formula; symmetry; case; method; result; experiment
ordered Al₀.₇₅In₀.₂₅; I4/mmm, No. 139; -; PBEsol; "density 4.361 g/cm³; mean distance to the nearest neighbour 2.926 Å; lattice constant a 4.137 Å; lattice constant c 8.710 Å; mean distance from In to its 12 nearest neighbours 2.978 Å; mean distance from Al to its 12 nearest neighbours 2.978 Å"; -
Ge; Cmcm, No. 63; -; Tersoff (force field); volume 22.6 Å³ per atom; Ge (Fd-3m): volume = 22.63 Å³/atom (diffraction)
Li₃SbS₃; R3̄, No. 148; neutral point defect Sbᵢ, 28-atom supercell; PBEsol; largest shift of a host atom 2.650 Å; -
MnFe₂Ni₅; Cmmm, No. 65; point defect Al(Fe) (site 1 of 2), 12.5% Al-doped; PBEsol; "density of states within about 0.4 eV of the Fermi level 0.994 states/eV per atom; spin polarisation near the Fermi level -19.31 %; net spin moment of the cell 40.75 μB; largest spin moment on one atom 2.833 μB"; -